Task: estimate the PET-MAD-S 1.6 (machine-learned potential) result for Ir5Pt3 (P4/mmm).
Answer: lowest zone-center optical phonon frequency (negative if imaginary) 49.72 1/cm

Q: What does DFT-LDA give for Nb4Ni4SiGe3 (I4mm)?
A: The average DOS within approximately ±0.4 eV of the Fermi level is 0.722 states/eV per atom.

Q: What does r2SCAN meta-GGA give for Rb2Ag2SeTe (P-6m2) (remark: doubtful: the gap is so narrow that the bands may be inverted)?
A: The hole effective mass (harmonic mean over directions) is 0.170 mₑ.

Task: estimate the PET-MAD-S 1.6+D3(BJ) (machine-learned potential) result for ScBiSb2Se2Te4 (Pm) (+0.5% biaxial strain in the (010) plane).
Answer: mean atomic volume 30.8 Å³/atom

Task: estimate the GGA-PBEsol result for CuAgGa2Br8 (C2).
Answer: mean atomic volume 30.8 Å³/atom

Measurements on unstrained ZnTe (F-43m) find a band gap of 2.2 eV (approximate).
Q: What does HSE06 hybrid DFT give for ZnTe (F-43m) (-1.6% uniaxial strain along [111])?
A: The theoretical smallest direct gap is 2.199 eV.

Q: What does vdW-DF give for Ca2Au2SeTeF2 (P4mm)?
A: The hole effective mass (harmonic mean over directions) is 0.822 mₑ.

Q: What does r²SCAN+SOC give for Au6TeSe6 (R-3m)?
A: The average DOS within approximately ±0.4 eV of the Fermi level is 0.427 states/eV per atom.

Q: What does PET-OMAD-S (machine-learned potential) give for Nb3Mo2Ru (P4/mmm)?
A: The ΔHf is -0.18 eV per atom.

Q: What does GGA-PBEsol give for BaSnS3 (R-3c)?
A: The mean atomic volume is 24.8 Å³/atom.

Q: What does PET-OMat-S (machine-learned potential) give for AgCuAlIn3 (I212121)?
A: The mean atomic volume is 21.8 Å³/atom.

Q: What does GGA-PBEsol give for TaAlPt4 (F-43m)?
A: The mean atomic volume is 16.2 Å³/atom.

Task: estimate the rSCAN result for Al5Bi2As2Sb (R3m).
Answer: theoretical band gap 0.29 eV

Task: estimate the r2SCAN meta-GGA result for PbTiTeO6 (P312).
Answer: CBM effective mass 0.80 mₑ

Q: What does PBEsol0 give for NiMoF6 (R-3)?
A: The theoretical smallest direct gap is 2.999 eV and the highest spin moment of any atom is 1.792 μ_B.

Q: What does GGA-PBEsol give for Ca2AsN3 (Cmc21)?
A: The K0 is 108 GPa.

Q: What does MACE-MPA-0 (machine-learned potential) give for MgScTiCSn (Pmmm) (+1.5% uniaxial strain along [010])?
A: The E_strained − E_unstrained is 1.464 meV per atom and the σ (uniaxial, tension positive) is 1.793 GPa.

Q: What does r2SCAN meta-GGA give for CuAl2-type Ta2Ni?
A: The basal-plane resistivity due to electron-phonon scattering at room temperature is 48.81 μΩ-cm, the ρph(300 K) along c is 30.96 μΩ-cm, the e-ph coupling constant is 0.565 and the electron mean free path at room temperature is 3.023 nm.

Task: estimate the MS-B86bl result for Sr2GeO4 (P2_1/m).
Answer: theoretical band gap 4.05 eV

Q: What does HSE06 hybrid DFT give for Ag2AlGaSe2Te2 (C2)?
A: The theoretical band gap is 1.68 eV.

Q: What does r2SCAN meta-GGA give for CsCoS2 (Immm) (-1.2% uniaxial strain along [001])?
A: The mean atomic volume is 29.2 Å³/atom.

Experimentally, SnSe2 (P-3m1) has a band gap of 1.21 eV (300 K, piezoreflectance).
Task: estimate the HSE06+D3(BJ) result for 1T-SnSe2 (P-3m1).
Answer: theoretical band gap 1.32 eV

Task: estimate the PET-OMat-S (machine-learned potential) result for ZnAgVO4 (I-4).
Answer: lowest zone-center optical phonon frequency (negative if imaginary) 43.68 1/cm

Q: What does r2SCAN meta-GGA give for GaSc2Au (Fm-3m)?
A: The ρ is 7.698 g cm⁻³, the ⟨dNN⟩ is 2.923 Å, the unit cell dimension a is 6.751 Å and the Ga-site bond length averaged over the 8 nearest neighbours is 2.923 Å.

Task: estimate the PET-OMat-S (machine-learned potential) result for NbTiSi (P-62m).
Answer: polycrystalline shear modulus in the Voigt-Reuss-Hill approximation 90.56 GPa, E_Hill 229.3 GPa, single-crystal elastic constant C11 290.1 GPa, single-crystal elastic constant C12 97.44 GPa, single-crystal elastic constant C13 119.2 GPa and single-crystal elastic constant C33 224.5 GPa

Q: What does evGW0@PBEsol give for Mg2CdO3 (P-3m1) (at 4 GPa)?
A: The theoretical band gap is 4.08 eV.

Q: What does MACE-MPA-0 (machine-learned potential) give for wurtz-kesterite Ag2ZnSiS4 (+3% biaxial strain in the (010) plane)?
A: The mean atomic volume is 22.0 Å³/atom.

Task: estimate the rVV10 result for Zr2Ti2Se7S (Cm).
Answer: mean atomic volume 23.9 Å³/atom

Task: estimate the GGA-PBEsol result for Ba2Mg2TeSe3 (Pm).
Answer: static relative permittivity 16.0

Q: What does r²SCAN+rVV10 give for Ge2NiF6 (P-3)?
A: The lowest zone-center optical phonon frequency (negative if imaginary) is 56.55 1/cm.

Q: What does optPBE-vdW give for YLuCu2Te4 (P2/m)?
A: The CBM effective mass is 0.29 mₑ.

Q: What does r²SCAN+rVV10 give for Sn2TiSe6 (C2/m)?
A: The mean atomic volume is 25.2 Å³/atom.